DFT results

When lithia (Li₂O) (space group Pn3̄m) is calculated with RPBE, the cell volume per atom is 13 Å^3/atom. Experiment gives Li2O (Fm-3m) a volume of 8.26 Å³/atom (diffraction).
When LuScSi2O7 (space group C2) (-1.5% uniaxial strain along [100]) is calculated with DFT-PBE, the maximum distance from Lu to its first-shell neighbors is 2.299 Å and the mean transverse normal strain is 0.492 %.
When RuPt (space group P6̄m2) (+3% isotropic strain within the (112̄0) plane) is calculated with DFT-PBEsol, the electronic density of states near the Fermi level (within about 0.2 eV) is 1.503 states/eV per atom, the Fermi-surface average of vF is 3.456 10⁵ m/s, the strain energy is 37.52 meV per atom and the avg. in-plane stress (+ = tension) is 14.01 GPa.
We ran SevenNet-0 (machine-learned potential) on GaAlNAs (space group P3m1) (-1% isotropic strain within the (0001) plane) and found that its strain energy is 1.310 meV per atom and its avg. in-plane stress (+ = tension) is -1.194 GPa.
We ran GFN1-xTB (tight binding) on In3Ga2N5 (space group Cm) (-0.75% uniaxial strain along [010]) and found that its cell volume per atom is 15 Å^3/atom.
When ordered Si₀.₅Ge₀.₅ (space group P6₃/mmc) is calculated with SevenNet-0 (machine-learned potential) (remark: doubtful: it relaxed to a cell whose proportions differ from the given one's by over 8%), the energy relative to the R3̄m phase is 292.2 meV per atom.
We ran DFT-PBEsol on silicon dioxide (SiO₂) (space group I4₁/amd) and found that its crystallographic density Dx is 3.799 g cm⁻³, its average distance from each atom to its closest neighbor is 1.771 Å, its unit-cell edge length a is 3.516 Å and its shortest Si nearest-neighbor distance is 1.771 Å. In the lab, SiO2 (phase not stated) shows a density of 2.6 g/cm³ (not fused silica).
When ordered ZnSe₀.₅Te₀.₅ (space group P1) is calculated with Stillinger-Weber (force field), the energy relative to the P3m1 ordering is -5.167 meV per atom.
When Gd₄Pt₇Si₂ (space group Pbam) is calculated with PBE+U, the largest atomic spin magnetic moment is 6.900 μB.
We ran PBE+D3(BJ) on NbSTe (space group P63mc) and found that its enthalpy of formation is -0.8 eV/atom.
When Nb₃WO₈ (space group Cmmm) (+0.75% isotropic strain within the (100) plane) is calculated with SCAN, the electronic density of states near the Fermi level (within about 0.4 eV) is 0.408 states/eV per atom.
When ordered W₀.₅Mo₀.₅O₃ (space group P2₁/m) is calculated with HSE06@PBE, the calculated Eg^dir is 1.805 eV.